Computed values

Within CHGNet 0.3.0+D3(BJ) (machine-learned potential), antiperovskite Ca<sub>3</sub>SnO (ε_[001] = +2.25%, uniaxial) is found to have a volume of 22.2 Å³/atom. In the lab, unstrained Ca3SnO (Pm-3m) shows a volume of 22.59 Å³/atom (diffraction).
Mg<sub>3</sub>ZnO<sub>4</sub> in P4/mmm was studied in PBE+D4, where its volume equals 9.5 Å³/atom.